Simulation summary

Formula	Symmetry	Case	Functional	Remark	Result	experimental value
ordered Pb2HgSe2Te0.5S0.5	Cm	-	PBEsol	-	formation energy -0.28 eV per atom	-
Ba2IrPdO6	Fm-3m	-	LDA	not the ground state; doubtful: a missing or small moment may come from starting with too little spin, or none	maximum local spin moment 0.000 Bohr magnetons	-
1T-platinum disulfide	P-3m1	-	rev-vdW-DF2	-	average volume per atom 18.6 Å3/atom	volume = 18.26 Å³/atom (diffraction)
chalcopyrite copper aluminum diselenide	I-42d	+0.75% axial strain in the [110] direction	LDA	-	average volume per atom 20.9 Å3/atom	unstrained CuAlSe2 (I-42d): volume = 21.54 Å³/atom (diffraction)
In2PSb	R3m	-	LDA	-	Debye temperature derived from elastic moduli 234.7 K	-
HfPdCuIn	F-43m	biaxial ε_∥ = +1.5%, (110) plane	PBEsol	without LO-TO splitting	top zone-centre optical mode 166 1/cm	-
Sc3As2S	Immm	at 5 GPa	r2SCAN	-	theoretical band gap 0.00 eV	-
W5Ru3	P4/mmm	-	TASK	-	theoretical band gap 0.00 eV	-
As4S7	P-1	-	PBEsol0	-	theoretical band gap 1.37 eV	-
CsAgSe	P6_3/mmc	-	N12-SX	-	theoretical band gap 1.13 eV	-
AlGe	Cmc2_1	-	r2SCAN	-	average volume per atom 21.6 Å3/atom	-
Sc2ZnAl	P4/mmm	(110) biaxial strain, ε_∥ = +3%, ε_⊥ = 0	HSE06	without LO-TO splitting	top zone-centre optical mode 257 1/cm	-
ordered In0.25Al0.75As	P3m1	-	r2SCAN	without LO-TO splitting	top zone-centre optical mode 378 1/cm	-
Al5Sb3Se3	Pmm2	-	r2SCAN-L	-	orientationally averaged effective hole mass (harmonic average) 0.305 m₀	-
LaBrClI	Pm	-	r2SCAN	-	minimum optical phonon frequency ω_min at the Γ point (imaginary modes negative) 60.27 1/cm	-
ordered In0.5Ga0.5Se	Cm	-	PBEsol	-	formation energy -0.45 eV per atom	-